When hexagonal SrIn5 (space group P6/mmm) ([11-20], [0001] shear strain component = +3.38%) is calculated with r²SCAN (remark: without LO-TO splitting), the top zone-centre optical mode is 127 cm^-1.

We ran HSE on Pb2CdSeSTe (space group Cm) (remark: doubtful: it includes the strain energy of another functional's geometry) and found that its mixing energy relative to Pb2CdSe2Te and Pb2CdS2Te in the P3m1 structure is 3.596 meV per atom.

We ran HSE on Mo3Ru (space group P4/mmm) and found that its average volume per atom is 15.0 Å³/atom.

When Heusler MgNi2In is calculated with PBEsol+DMFT, the largest paramagnetic-state d-shell local moment at long times is 0.082 μB, the largest instantaneous d-electron local moment is 0.911 μB and the quasi-particle mass in units of the bare band mass is 1.326.

We ran GGA-PBEsol on tetragonal ScZn2NiB (space group P4/mmm) and found that its wavenumber of the lowest-lying optical phonon at the Brillouin zone centre (negative if imaginary) is -151.9 cm^-1.

When trigonal VReS3Se (space group P3m1) is calculated with HSE06+D3(BJ), the K_0 is 73 GPa.

We ran PBEsol+DMFT on tetragonal WPd2Ag (space group P4/mmm) and found that its largest paramagnetic-state d-shell local moment at long times is 0.009 μB, its largest instantaneous d-electron local moment is 0.760 μB and its quasi-particle mass in units of the bare band mass is 1.018.

When rhombohedral NaAg2ScCl6 (space group R-3) (+2% axial strain along [1-100] at fixed cross-section) is calculated with HSE (remark: doubtful: the cell may not be fully relaxed), the theoretical minimum direct energy gap is 4.766 eV and the strain-induced change in total energy is 1.120 meV per atom.

When Si5CGe4 (space group R3m) is calculated with GFN1-xTB (tight binding), the theoretical band gap is 0.00 eV.

We ran HSE on cubic Cu6Zn2N (space group Fm-3m) and found that its formation energy is 0.19 eV/atom.

When tetragonal GaAl2N3 (space group I-4m2) (+1.6% uniaxial deformation along [100]) is calculated with GGA-PBEsol, the strain-induced change in total energy is 2.433 meV per atom and the uniaxial stress (tension positive) is 4.563 GPa.

We ran r²SCAN on MgC2 (space group P42/mnm) (+1.6% biaxial strain in the (110) plane) and found that its wavenumber of the lowest-lying optical phonon at the Brillouin zone centre (negative if imaginary) is -129.4 cm^-1, its mean electronic dielectric constant ε_∞ is 3.858 and its directionally averaged long-wavelength refractive index is 1.964.

When monoclinic SnPtTe4 (space group P2/m) is calculated with GGA-PBEsol, the wavenumber of the lowest-lying optical phonon at the Brillouin zone centre (negative if imaginary) is 27.10 cm^-1.

When hexagonal TiSe (space group P6_3/mmc) is calculated with OFR2, the N(E) within ~0.2 eV of E_F is 0.612 states/eV per atom and the avg. Fermi velocity v_F is 2.545 10⁵ m/s.

When TiRh2Al3 (space group P4/mmm) (+1.5% biaxial strain in the (001) plane, other dimensions held) is calculated with r²SCAN (remark: without LO-TO splitting), the top zone-centre optical mode is 388 cm^-1.

We ran GGA-PBEsol on hexagonal Ti2PtPdGa2 (space group P-6m2) (under 12 GPa pressure) and found that its relative volume change is -6.199 %.

We ran HSE on cubic Nb2VMn (space group Fm-3m) and found that its average volume per atom is 14.7 Å³/atom.

We ran PET-OMAD-S (machine-learned potential) on rhombohedral InGa3Al3Sb7 (space group R3m) and found that its formation energy is -0.11 eV/atom.

When rhombohedral graphite (C) (space group R-3m) (+1% uniaxial strain along [11-20]) is calculated with r2SCAN+rVV10, the average volume per atom is 8.8 Å³/atom. As measured, unstrained C (R-3m) has a volume of 8.74 Å³/atom (diffraction).

We ran GGA-PBEsol on tetragonal VNi6Cd (space group P4/mmm) and found that its average volume per atom is 11.5 Å³/atom.

We ran rVV10 on orthorhombic ordered Zr3Se0.5S1.5 (space group Amm2) and found that its K_0 is 82 GPa.

When Ga2BiPO8 (space group Cmmm) is calculated with LDA, the average volume per atom is 10.0 Å³/atom.

We ran BLYP on wurtzite AlN (space group P63mc) (+0.75% shear strain between [0001] and [1-100]) and found that its theoretical band gap is 4.57 eV. As measured, unstrained AlN (2H, P63mc) has a band gap of 6.2 eV (300 K).

When cubic Zr3MnO (space group Pm-3m) (-3% uniaxial deformation along [110]) is calculated with CHGNet 0.3.0 (machine-learned potential), the wavenumber of the lowest-lying optical phonon at the Brillouin zone centre (negative if imaginary) is 72.07 cm^-1.

We ran LDA on SnHg2ZnTe4 (space group R3m) and found that its average volume per atom is 34.3 Å³/atom.

We ran r²SCAN on Hf2AlC (space group R3m) and found that its formation energy is -0.76 eV/atom.

We ran LDA on orthorhombic InSe (space group Pnnm) (remark: doubtful: it relaxed to a cell whose proportions differ from the given one's by over 8%) and found that its average volume per atom is 24.6 Å³/atom.

We ran HSE on orthorhombic BaSrSb2O4Cl2 (space group Amm2) and found that its theoretical band gap is 4.07 eV.

When rhombohedral Zr2VMn (space group R-3m) is calculated with SevenNet-l3i5 (machine-learned potential), the polycrystalline shear modulus in the Voigt-Reuss-Hill approximation is 17.09 GPa, the E_VRH is 48.95 GPa, the highest phonon frequency at q = 0 for the cell used in the calculation is 193.4 cm^-1, the Hill-averaged Poisson ratio is 0.432, the polycrystalline longitudinal elastic wave velocity v_l is 4.631 km/s and the speed of sound (shear waves, polycrystal) is 1.601 km/s.

We ran PET-OMAD-S (machine-learned potential) on orthorhombic YAl2GaN4 (space group Pmm2) and found that its average volume per atom is 12.3 Å³/atom.

When trigonal BaSeWO6 (space group P3) is calculated with RS-DDH, the theoretical band gap is 5.61 eV.

We ran GGA-PBEsol on InSbF6 (space group C2/m) and found that its theoretical minimum direct energy gap is 3.433 eV.